crystal & symmetry & system & theory & remark & result & expt. \\
\hline
Y2ScPt6Pd3 & C2/m & - & HSEsol & - & D(E) averaged from about 0.4 eV below to about 0.4 eV above E_F 0.492 states/eV per atom; energy relative to the composition-weighted average of YPt2Pd and ScPt2Pd in their P4/mmm forms 9.735 meV atom⁻¹ & - \\
HfZr2ScGa4Sb4 & Imm2 & - & HSE06 & - & D(E) averaged from about 0.4 eV below to about 0.4 eV above E_F 0.457 states/eV per atom; energy relative to the composition-weighted average of HfSc3Ga4Sb4 and HfZr3Ga4Sb4 in their I4mm forms 12.63 meV atom⁻¹ & - \\
Pb4SSe2Te & P4mm & - & M11 & - & theoretical E_g 4.58 eV & - \\
ordered Nb0.5Ta1.5Si & Fmm2 & with the lattice vectors of HfTa3Si2 & HSE06 & - & theoretical E_g 0.00 eV & - \\
MgO & R3m & - & HSE06+BSE & - & binding energy E_bind of the lowest momentum-direct exciton 0.666 eV; excitation energy of the lowest-lying bright excitonic state 4.566 eV; RI at 589 nm (incl. excitons) 1.750 & MgO (Fm-3m): exciton binding = 0.08 eV (by optical reflectance), refractive index = 1.7 (approximate) \\
TaMoRu3Ir3 & P-6m2 & - & PBEsol & - & B_0 342 GPa & - \\
KCaAs & P4/nmm & - & MACE-MPA-0 (machine-learned potential) & - & volume 33.0 A^3/atom & - \\
ordered Cd0.4Zn0.6O & R3m & - & HSE06 & - & E_f -1.28 eV atom⁻¹ & - \\
Ba2Ag2SeTeF2 & P4mm & +3% isotropic strain within the (100) plane & optB88-vdW & - & strain-induced change in total energy 11.00 meV atom⁻¹; mean biaxial stress (tension positive) 2.344 GPa & - \\
Cu2SnTe3 & Imm2 & - & PBEsol & - & volume 28.0 A^3/atom & - \\
MgCd2O3 & P-3m1 & +0.75% isotropic strain within the (0001) plane & PBEsol & without LO-TO splitting & highest-frequency Γ mode without LO–TO splitting 490 cm⁻¹ & - \\
Y2SiGeO7 & P2_1/m & - & SOGGA11 & - & effective mass of electrons 0.82 m₀ & - \\
ordered Hf2.5Ti0.5In & C222 & - & r2SCAN+D3(BJ)-ATM & - & energy relative to the composition-weighted average of Ti3In and Hf3In in their I4/mmm forms 16.14 meV atom⁻¹ & - \\
VSe2 & P42/mnm & - & PBEsol+SOC & - & theoretical E_g 0.00 eV & - \\
Rb2MoCl4Br2 & I4/mmm & - & PBEsol+DMFT & - & largest persistent d-electron local moment in the paramagnet 1.860 μB; maximum short-time (τ = 0) d-shell moment 2.275 μB & - \\
Pd5PtGe3 & Amm2 & - & PET-OMat-S (machine-learned potential) & - & B_0 151 GPa & - \\
Y3MoO6 & R-3 & - & PBEsol+DMFT & - & largest persistent d-electron local moment in the paramagnet 2.757 μB; maximum short-time (τ = 0) d-shell moment 2.926 μB & - \\
TiMoN & Pmn2_1 & - & LDA & - & D(E) averaged from about 0.2 eV below to about 0.2 eV above E_F 0.543 states/eV per atom & - \\
Ca3Cd2Sb4 & C2/m & - & LDA & doubtful: it includes the strain energy of another functional's geometry & E_f -0.69 eV atom⁻¹ & - \\
cubic TiS2 & Fd-3m & - & HSE06 & - & volume 19.6 A^3/atom & TiS2 (C2/m): volume = 39.12 Å³/atom (diffraction) \\
SnPb3SSe3 & R3m & - & PBEsol & - & volume 27.2 A^3/atom & - \\
Ge7C & Amm2 & -1.6% biaxial strain in the (001) plane & PBEsol & without LO-TO splitting & highest-frequency Γ mode without LO–TO splitting 536 cm⁻¹ & - \\
Ga2In2As3Sb & Fmm2 & - & r²SCAN & - & highest Γ-point phonon frequency of the simulation cell 238.8 cm⁻¹ & - \\
Ge2TeS2Se & Cm & - & r2SCAN+D3(BJ) & - & theoretical E_g 1.16 eV & - \\